Simulation summary

## Sr2ZrTiO6 (I4/m), uniaxial strain ∥ [001]: +0.5%
r2SCAN+D3(BJ)-ATM results
mean electronic relative permittivity: 4.845
long-wavelength refractive index (mean over directions): 2.201
birefringence (extraordinary less ordinary index): 0.011

## GeSnO3 (Amm2)
r2SCAN results
calculated smallest direct gap: 2.741 eV

## MoRe3S4Te4 (R3m)
r2SCAN results
lattice constant a: 7.141 Å
lattice constant c: 17.84 Å
density: 8.176 g/cm³
mean distance to the nearest neighbour: 2.495 Å

## alpha-Ga
PBEsol results
remark: without LO-TO splitting
highest zone-center phonon: 240 cm-1
measured: highest zone-centre phonon = 246 cm⁻¹ (Raman scattering)

## Ge5Si2C3 (R3m), +2.4% shear strain between [0001] and [11-20]
PBE results
mean distance to the nearest neighbour: 2.066 Å
shortest distance from Si to its first shell of neighbours: 1.890 Å
longest distance from Si to its first shell of neighbours: 2.076 Å

## Al3PAs2 (Cmc21), +3% axial strain along [010] at fixed cross-section
PBEsol results
lowest optical phonon at the zone centre (negative if imaginary): 75.79 cm⁻¹
mean electronic relative permittivity: 9.281
long-wavelength refractive index (mean over directions): 3.046

## TaNb5N6 (Pmm2)
PBE results
volume: 11 Å³/atom

## orthorhombic perovskite BaTiO3
PBE results
lowest optical phonon at the zone centre (negative if imaginary): -50.25 cm⁻¹
mean electronic relative permittivity: 5.559
long-wavelength refractive index (mean over directions): 2.358
measured: refractive index = 2.395 (orthorhombic, at 589 nm, least principal value); BaTiO3 (P4mm): electronic permittivity = 5.76 (approximate, square of visible refractive index 2.4)

## TaReS2Se2 (P3m1)
PET-OMat-S (machine-learned potential) results
remark: doubtful: it includes the strain energy of another functional's geometry
formation energy: -0.5 eV/atom

## wurtzite AlAs (P63mc), +1.5% uniaxial strain along [1-100], other dimensions held
LDA results
lowest optical phonon at the zone centre (negative if imaginary): 68.71 cm⁻¹
mean electronic relative permittivity: 9.547
long-wavelength refractive index (mean over directions): 3.090
measured: unstrained AlAs (F-43m): electronic permittivity = 8.16 (300 K), refractive index = 3.1 (at 676.6 nm)

## Co4PtSi10 (C2/m)
MACE-MPA-0 (machine-learned potential) results
formation energy: -0.5 eV/atom

## W3Ni2 (P4/mmm)
SevenNet-0 (machine-learned potential) results
lowest optical phonon at the zone centre (negative if imaginary): 35.09 cm⁻¹

## Be12Ta (I4/mmm), +1.5% biaxial strain in the (100) plane
PBEsol results
remark: doubtful
energy relative to the unstrained cell: 4.279 meV/atom

## LuAuGe (P63mc), +1.5% axial strain along [11-20] at fixed cross-section
AM05 results
energy relative to the unstrained cell: 2.816 meV/atom
uniaxial stress, positive in tension: 2.875 GPa

## willemite-II Si3N4
vdW-DF-C09 results
energy relative to the P31c structure: 56.87 meV/atom

## MgHgSeTe (P3m1), on the lattice of CdHgSeTe
HSEsol results
calculated smallest direct gap: 0.591 eV

## HfGeSi2S8 (P3m1)
MACE-MPA-0 (machine-learned potential) results
formation energy: -0.3 eV/atom

## TaW2MoS8 (Pmm2)
GFN1-xTB (tight binding) results
density of states within about 0.4 eV of the Fermi level: 0.375 states/eV per atom

## L10 NiFe (P4/mmm), +2% biaxial strain in the (001) plane, other dimensions held
LDA results
magnetic moment: 1.6 μB/atom
measured: unstrained Fe0.5Ni0.5 (alloy, Fm-3m): saturation moment per atom = 1.65 μB (magnetisation)

## EuMnCoAs2 (I-4m2)
PBEsol results
remark: doubtful
density of states within about 0.2 eV of the Fermi level: 0.871 states/eV per atom
spin polarisation near the Fermi level: 36.47 %

## V2InC (P63/mmc), +3% uniaxial strain along [1-100], other dimensions held
PBEsol results
density of states within about 0.2 eV of the Fermi level: 0.698 states/eV per atom
energy relative to the unstrained cell: 11.19 meV/atom
uniaxial stress, positive in tension: 8.794 GPa

## Ti2NbCo8Cu (Pmm2), -2% equibiaxial strain in (001)
MS2 results
density of states within about 0.4 eV of the Fermi level: 1.223 states/eV per atom

## Li5AgO2S (P4/mmm), -1.5% uniaxial strain along [100]
r2SCAN results
remark: doubtful
electron effective mass: 0.84 m_e

## LiCd7 (P-6m2)
MACE-MPA-0 (machine-learned potential) results
lowest optical phonon at the zone centre (negative if imaginary): 15.75 cm⁻¹